First-principles data

ThTiBr4Cl4 in I-4 | r2SCAN with spin-orbit coupling | r2SCAN spin splitting at the valence band maximum 37 meV | spin splitting at the bottom of the conduction band with the r2SCAN meta-GGA 0.000 meV | ΔE$_{valley}$ (VBM, r2SCAN) 37 meV
RbPd2Sb2 in C2/m | r2SCAN | r2SCAN electron-phonon resistivity at room temperature in the lowest-resistivity direction 33.97 micro-ohm cm | r2SCAN electrical resistivity anisotropy ratio (max/min) 19.14 | r2SCAN electron-phonon resistivity at 77 K in the Ziman approximation 11.46 micro-ohm cm | temperature coefficient of resistivity (TCR) due to electron-phonon scattering at room temperature, calculated with r2SCAN 0.342 % per K | electron transport lifetime τ$_{tr}$ at room temperature (Drude model, r2SCAN) 9.3 fs | Drude plasma frequency calculated with r2SCAN 3.17 eV
NaAgAs2Te4 in R-3m | r2SCAN+rVV10 | mean atomic volume 26.7 Å^3/atom
Ag2IrNbS4 in R3m | r2SCAN+rVV10 | electron DOS mass 1.58 m_e | m*$_e$ along the lightest axis 0.28 m_e | electron effective mass in the heaviest direction 0.49 m_e | energy separation to the next conduction band at the CBM 1.47 eV | hole DOS mass 1.71 m_e | smallest principal effective mass of holes 0.41 m_e
MgPd$_2$Sn$_2$ in P$\bar{3}$m1, no. 164, wavelength: 633, thickness: 10 | PBEsol | b* 2 | CIE 1976 a,b chroma 4 | solar absorptance of a flat surface 43 % | T$_{vis}$ (daylight, 10 nm thick film) 18 % | energy width of the hyperbolic regime 0.00 eV | reflectance difference between polarizations at 633 nm 8 points
Sr$_2$ScTaO$_6$ in C2/m, no. 12 | r2SCAN | mean atomic volume 13.1 Å^3/atom
PdOsAs$_2$Se$_2$ in P2$_1$, no. 4 | r2SCAN | electronic part of the relative permittivity (ε$_{el}$) 27.35
Th$_2$ReTcAl$_2$ in Cm, no. 8 | r2SCAN+rVV10 | formation energy from the elements -0.33 eV atom⁻¹
RhPdBe$_2$ in Cmmm, no. 65 | r2SCAN | formation energy from the elements -0.67 eV atom⁻¹
K3In5Se8 in P422 | HSE06 | calculated band gap 2.47 eV
ordered InSe$_{0.75}$S$_{0.25}$ in R3m, no. 160 | r2SCAN+rVV10 with independent particles and HSE06's gap, where absorption reaches 1 per μm | threshold energy hν for an absorption coefficient of 1 per micron 1.37 eV
LaCuZnAsP in P3m1, no. 156 | r2SCAN | total magnetic moment per atom 0.00 Bohr magnetons per atom
tetragonal SrBi$_2$Ta$_2$O$_9$ | HSE06 | calculated band gap 3.59 eV; vs observed: SrBi2Ta2O9 (Cmc21): band gap 3.94 eV (photoconductivity)
Pd2SnPo in P-6m2, wavelength: 633, thickness: 10 | PBE, for the best-conducting or the mean polarisation | energy of the lowest-lying plasmon mode for the most conducting or the mean polarization 13.07 eV
KNa2Nb2O2(PO4)3 in C2/c | at 0 K, the Pockels tensor | maximum clamped Pockels coefficient r^S 0.00 pm/V | maximum ratio of clamped n³r to the dielectric constant in the field direction 0.00 pm/V | clamped Pockels figure of merit n³r maximised over direction 0.0 pm/V
LiSc2O3 in I41/amd | PBEsol | mean atomic volume 10.0 Å^3/atom
SrZr$_2$N$_3$ in P$\bar{3}$m1, no. 164 | r2SCAN+rVV10 | energy width ΔE of the transparent range above the lowest plasmon resonance 0.00 eV | energy width of the hyperbolic regime 0.00 eV | CIE 1976 a,b chroma 26 | color coordinate L* 40 | a* value 9 | b* -25
SrSn2As2 in R-3m | r2SCAN+rVV10 | mean atomic volume 27.5 Å^3/atom; vs observed: volume 27.27 Å³/atom (diffraction)
SrRhSn$_2$ in Cmcm, no. 63 | r2SCAN | mean atomic volume 24.5 Å^3/atom
Al$_6$SiP in Fm$\bar{3}$m, no. 225 | r2SCAN | energy width of the hyperbolic regime 0.00 eV | CIE 1976 a,b chroma 1 | color coordinate L* 96 | a* value 1 | b* 0.00 | smallest principal plasma frequency ħω_p 10.73 eV
CaP in Fm$\bar{3}$m, no. 225 | PBE | mean atomic volume 25.0 Å^3/atom
LuCuGe in P6$_3$mc, no. 186 | PBEsol | 300 K nanowire resistivity for a square cross section 8 nm on a side 51.2 micro-ohm cm
Si$_4$O$_7$S in R3m, no. 160 | HSE06 | calculated E$_g$ (direct) 6.14 eV
Ir$_2$As in Fm$\bar{3}$m, no. 225 | linear response in r2SCAN | λ$_{ep}$ 0.22